Calculated properties

Calculations on PtF4 (space group I4_1md) with PBEsol (remark: doubtful: the cell's symmetry or starting geometry may have kept it from a lower structure) yield an effective mass of electrons of 3.91 m_0.
Calculations on Ca4Ag4Bi3Sb (space group I4mm) with PBEsol yield a ΔH_f of -0.60 eV atom⁻¹.
With PBEsol, we obtain for AgInS2 (space group Pmn21) a V/N of 24.1 Å³/atom. In experiments on AgInS2 (R-3m), the volume is 19.76 Å³/atom (diffraction).
Calculations on TiAg2Al (space group Fm-3m) with HSE06 yield a lowest optical-branch frequency at the BZ center (negative for an imaginary mode) of 114.7 cm^-1.
With HISS, we obtain for C6H4F8N2O6 (space group P-1) (biaxially strained by +0.8% in the (100) plane) (remark: doubtful) a harmonic average of the effective mass of holes over crystal directions of 6.858 m_0.
With SevenNet-l3i5 (machine-learned potential), we obtain for ordered Si0.5Ge0.375Sn0.125 (space group Pmm2) (remark: without LO-TO splitting) a highest optical phonon frequency at Γ of 343 cm^-1.
Calculations on Hg3SnTe3S (space group Cm) with PET-OMAD-S (machine-learned potential) yield a lowest optical-branch frequency at the BZ center (negative for an imaginary mode) of -57.04 cm^-1.
With r2SCAN, we obtain for Ba4As2S (space group Fd-3m) (keeping the Ba4P2S lattice) a Poisson's ratio ν_H in the Hill approximation of 0.436.
With vdW-DF2, we obtain for Re3Pd5 (space group Cmmm) a density of electronic states g(E) within roughly 0.4 eV on either side of the Fermi level of 1.147 states/eV per atom.
With PBEsol, we obtain for In4Al2P5As (space group P3m1) (biaxially strained by +1.6% in the (0001) plane) a harmonic average of the effective mass of holes over crystal directions of 0.192 m_0, an E_strained − E_unstrained of 5.526 meV atom⁻¹ and an average in-plane normal stress (+ tensile, − compressive) of 2.251 GPa.
Calculations on Mg2SnO4 (space group C2/m) with HSE06 yield a computed energy band gap of 4.22 eV.
Calculations on ZnCdTe2 (space group P-4m2) (+3% uniaxial strain along [110], other dimensions held) with bond-order (force field) yield an E_strained − E_unstrained of 5.519 meV atom⁻¹ and a uniaxial tensile stress (negative in compression) of 1.894 GPa.